First-principles data

Q: What does PBEsol give for KAg2I3 [Cmcm]?
A: The density ρ is 4.879 g cm⁻³, the mean nearest-neighbour distance is 2.950 angstrom, the lattice parameter a is 10.81 angstrom, the cell parameter along the b axis is 14.11 angstrom, the lattice constant c is 5.673 angstrom and the avg. NN distance at the K site (8 neighbors) is 3.724 angstrom.

Q: What does r²SCAN give for a sheet of Nb2MoReSeS7 (+3% biaxial strain in its plane) (remark: doubtful)?
A: The electron work function is 5.65 eV.

Task: estimate the PET-OMAD-S (machine-learned potential) result for Re₄Y₂SiGeC₂ [No. 38] (12 GPa).
Answer: V/N 14.7 Å^3/atom

Task: estimate the r²SCAN result for Sr6N2BiP [Fm-3m].
Answer: V/N 27.3 Å^3/atom

Q: What does MACE-MPA-0 (machine-learned potential) give for NaAuTe₄ [No. 13] (remark: doubtful: it relaxed to a cell whose proportions differ from the given one's by over 8%)?
A: The lowest optical phonon frequency at Γ (imaginary shown as negative) is 31.34 1/cm.

Task: estimate the MACE-MPA-0 (machine-learned potential) result for TiTaNbC3 [I4mm] (-0.5% uniaxial strain along [110]).
Answer: V/N 10.9 Å^3/atom

Task: estimate the GFN1-xTB (tight binding) result for Al₇P₄As₃ [No. 8].
Answer: V/N 21.5 Å^3/atom

Q: What does PET-OMat-S (machine-learned potential) give for A15 niobium-germanium (+2% biaxial strain parallel to (110))?
A: The strain energy per atom is 9.668 meV per atom and the mean in-plane normal stress in the tension-positive convention is 4.297 GPa.

Task: estimate the PBEsol result for a sheet of CaZnCl4.
Answer: in-plane ⟨Y_2D⟩ 30.08 N/m

Q: What does rigid-ion Morse (force field) give for GeSi₂O₆ [No. 5] (+1.6% [001] uniaxial strain)?
A: The strain energy per atom is 0.807 meV per atom and the uniaxial tensile stress (negative in compression) is 1.166 GPa.

As measured, unstrained ZnCa2N2 (I4/mmm) has a volume of 16.26 Å³/atom (diffraction).
Q: What does PBE give for ZnCa₂N₂ [No. 139] (-1.2% [110] uniaxial strain)?
A: The V/N is 16.1 Å^3/atom.

Q: What does PET-OMat-S+D3(BJ) (machine-learned potential) give for Bi₂Te₂Se [No. 160] (+1.6% [1-100] uniaxial strain)?
A: The strain energy per atom is 0.960 meV per atom and the uniaxial tensile stress (negative in compression) is 0.602 GPa.

Task: estimate the MACE-MPA-0 (machine-learned potential) result for Ge₂ZrSiO₆ [No. 25].
Answer: V/N 13.0 Å^3/atom

Task: estimate the revPBE result for TiPt [Pm-3m] (on the lattice of TiFe).
Answer: density of states within about 0.2 eV of the Fermi energy 1.224 states/eV per atom

Q: What does LDA give for RuIr2NbO8 [Imm2]?
A: The heat of formation is -1.77 eV atom⁻¹.

Task: estimate the SevenNet-0 (machine-learned potential) result for a 2D slab of MoWS₄ (remark: doubtful).
Answer: heat of formation -0.85 eV atom⁻¹

Experimentally, Co2MnSi (Fm-3m) has an ordered moment of 3.57 μB (Heusler, for Mn).
Q: What does PBEsol give for Heusler Co₂MnSi?
A: The density of states within about 0.2 eV of the Fermi energy is 0.300 states/eV per atom, the average Fermi velocity is 5.208 10⁵ m/s, the spin polarization near E_F is 97.05 % and the largest local magnetic moment (spin contribution) is 2.935 Bohr magnetons.

Task: estimate the LAK result for SnGe₂SiO₈ [No. 143] (remark: doubtful: it includes the strain energy of another functional's geometry).
Answer: heat of formation -2.00 eV atom⁻¹

Task: estimate the vdW-DF2 result for Mo₃NbSe₈ [No. 25] (remark: doubtful).
Answer: density of states within about 0.4 eV of the Fermi energy 0.276 states/eV per atom

In experiments on unstrained MoSi2 (I4/mmm), the volume is 13.42 Å³/atom (diffraction).
Task: estimate the PBE result for β-molybdenum disilicide (+3% biaxial strain parallel to (0001)).
Answer: V/N 14.2 Å^3/atom

Q: What does PBEsol give for lead titanate [No. 160] (+1% [0001] uniaxial strain)?
A: The average strain perpendicular to the loading direction is -0.162 %.

Experimentally, In (phase not stated) has a band gap of 0 eV (a metal, no gap).
Q: What does r²SCAN give for indium [No. 12]?
A: The calculated band gap is 0.00 eV.

Q: What does rev-vdW-DF2 give for Sn₂VMoSe₈ [No. 6]?
A: The lattice parameter a is 8.827 angstrom, the cell parameter along the b axis is 3.544 angstrom, the lattice constant c is 8.938 angstrom, the density ρ is 6.038 g cm⁻³, the mean nearest-neighbour distance is 2.593 angstrom and the lattice angle β of the conventional cell is 91.84 degrees.

Task: estimate the HSE06 result for InSbAlAs3 [Imm2] (on the lattice of InGaAlAs3).
Answer: calculated band gap 0.00 eV

Task: estimate the optB88-vdW result for Ca2WMoO8 [C2].
Answer: calculated band gap 3.13 eV

Q: What does PET-OMat-S (machine-learned potential) give for Sn₃S₂Se [No. 139] (in the Pb₃S₂Se lattice)?
A: The lowest optical phonon frequency at Γ (imaginary shown as negative) is -97.00 1/cm.

Task: estimate the HSE06@PBE result for Al₂Ga₃InN₆ [No. 115] (-2.25% biaxial strain in (110), no Poisson relaxation).
Answer: calculated minimum direct energy gap 2.732 eV

Task: estimate the r²SCAN result for Na₆O₂BrI [No. 123].
Answer: conduction-band effective mass 0.32 m_e

When Ag2S (P21/c) is measured, the volume is 18.93 Å³/atom (diffraction).
Q: What does PBEsol give for silver sulfide [No. 194]?
A: The V/N is 16.9 Å^3/atom.

Task: estimate the EAM (force field) result for TaW3 [Ama2] (+2.25% uniaxial strain along [001]).
Answer: strain energy per atom 6.997 meV per atom and uniaxial tensile stress (negative in compression) 5.913 GPa

Task: estimate the vdW-DF-cx result for LuVHg [Fmm2] (-1% biaxial strain in the (010) plane).
Answer: largest local magnetic moment (spin contribution) 2.686 Bohr magnetons

Task: estimate the r2SCAN+rVV10 result for CuGeO₂ [No. 99] (1 GPa).
Answer: density of states within about 0.2 eV of the Fermi energy 0.246 states/eV per atom